Sr2ZrBiO6 (P21/c), +1.5% uniaxial strain along [010] / DFT (PBEsol) / theoretical E_g 0.00 eV
orthorhombic ordered InAs0.375Sb0.625 (#21), -1.6% [100] uniaxial strain / DFT (r2SCAN) / maximum distance from As to its first-shell neighbors 3.164 Å / mean transverse strain ε_trans 0.415 %
rhombohedral Cs4BeAsP (#160) / WC / cell volume per atom 40.2 Å3/atom
SrBi2O6 (P-31m), +1% uniaxial strain along [11-20] / DD-r2SCANH / theoretical E_g^dir 3.553 eV / median of the optical transition energies 9.516 eV
SnHg3S4 (P-43m), -1% biaxial strain in the (001) plane / DFT (PBEsol) (remark: doubtful: the gap is so narrow that the bands may be inverted) / directional harmonic mean hole mass ⟨1/m_h*⟩⁻¹ 0.924 mₑ
tetragonal calcium titanium trioxide (#140), under +1.5% shear between [100] and [001] / hybrid DFT (HSE06) / average nearest-neighbor distance 2.039 Å / min. Ca–1NN distance 2.433 Å / maximum distance from Ca to its first-shell neighbors 2.692 Å
tetragonal TaNi6Ga (#123) / DFT (PBEsol) / heat of formation -0.40 eV atom⁻¹
hexagonal V3Nb3Ge2Si (#189), ferromagnetic (0001) planes stacked antiferromagnetically / DFT (PBEsol) / electronic DOS in a window of about ±0.4 eV centered on the Fermi energy 1.006 states/eV per atom / largest atomic spin magnetic moment 0.000 μ_B / ΔE with respect to the FM-initialized state 13.33 meV per V atom
C3H5ClN2Se (P21/c) / HSE06+D3 / theoretical E_g^dir 5.176 eV
monoclinic MnCoLiAu6 (#8) / SevenNet-0 (machine-learned potential) / heat of formation -0.06 eV atom⁻¹
trigonal Ag2Ni (#164) / SOGGA11 / cell volume per atom 16.1 Å3/atom
Hf3Nb (Cmcm) / PET-OMat-S (machine-learned potential) / heat of formation 0.06 eV atom⁻¹
tetragonal KAgCrO4 (#82) / hybrid DFT (HSE06) / theoretical E_g 3.32 eV
A15 Ti3Ir (#223), +2.25% [110] uniaxial strain / MACE-MPA-0 (machine-learned potential) / cell volume per atom 15.5 Å3/atom; vs expt.: unstrained Ti3Ir (Pm-3n): volume = 15.64 Å³/atom (diffraction)
antipolar orthorhombic hafnium(IV) oxide, -1% [100] uniaxial strain / DFT (PBEsol) / E(ε) − E(0) 1.222 meV atom⁻¹ / σ (uniaxial, tension positive) -3.319 GPa
monoclinic Ca2ScFe3O8 (#8) / hybrid DFT (HSE06) / cell volume per atom 11.0 Å3/atom